BaGe₂ (P3̄m1); r2SCAN; V/N: 28 Å3/atom [expt.: BaGe2 (I41/amd): volume = 27.93 Å³/atom (diffraction)]
SrY2S2F4 (I4mm); optB86b-vdW; V/N: 17 Å3/atom
half-Heusler ScPtSb (F4̄3m); r²SCAN+rVV10; V/N: 21 Å3/atom
RbSbCl₆ (C2/c); r2SCAN; V/N: 29 Å3/atom
CaThNi₈B₂ (P6/mmm); r2SCAN; V/N: 12 Å3/atom
gratonite Pb₉As₄S₁₅; r²SCAN+rVV10; V/N: 25 Å3/atom [expt.: volume = 25.38 Å³/atom (diffraction)]
ordered Sn₀.₅Ge₀.₅I₂ (P2/m); HSE06+D3; V/N: 36 Å3/atom
GeSi2O6 (C2); r2SCAN; V/N: 13 Å3/atom